First-principles data

r²SCAN+D3(BJ)-ATM predicts that wurtzite MgTe (P6_3mc, no. 186) has an average volume per atom of 33 A^3/atom. When MgTe (P63mc) is measured, the volume is 33.00 Å³/atom (diffraction). GLLB-SC gives rhombohedral Bi2Te3 (R-3m, no. 166) a hole effective mass (harmonic mean over directions) of 0.081 m0. As measured, Bi2Te3 (R-3m) has a hole mass of 0.21 m_e (300 K).